wulfenite (PbMoO4): theory against experiment

Density: calculated: r²SCAN+rVV10 6.92 g/cm³; HSE06 6.7 g/cm³; HSE06+D3 6.96 g/cm³; r²SCAN+U 6.79 g/cm³; HSEsol 6.98 g/cm³; PBE 6.525 g/cm³; r²SCANh 6.82 g/cm³; r²SCAN 6.79 g/cm³; PBEsol 6.917 g/cm³; rev-vdW-DF2 6.74 g/cm³ | expt.: 6950 kg/m³, or 6.95 g/cm³ (scheelite, 298 K); 6.8 g/cm³ (wulfenite, specific gravity)
C33: calculated: PBE+U 84.6 GPa; PBEsol 96.06 GPa; HSE06 92.7 GPa; PBE 84.6 GPa; r²SCANh 101 GPa; HSEsol 102 GPa; PBE0 94 GPa; LAK 97.2 GPa; LDA 104 GPa; r²SCAN+rVV10 104 GPa; AM05 89.4 GPa; rVV10 96.3 GPa; vdW-DF3-opt2 95.2 GPa; r²SCAN 98.6 GPa | expt.: 93.2 GPa (single crystal); 92 GPa (ultrasound velocities)
Thermal expansion at 300 K: calculated: PBEsol, quasi-harmonic to first order 17.6 10⁻⁶/K; PBEsol 15.78 10⁻⁶/K; PET-OMAD-S (machine-learned potential) 16.31 10⁻⁶/K | expt.: 18.7 10⁻⁶/K (powder, 298 to 1173 K, high-temperature X-ray diffraction)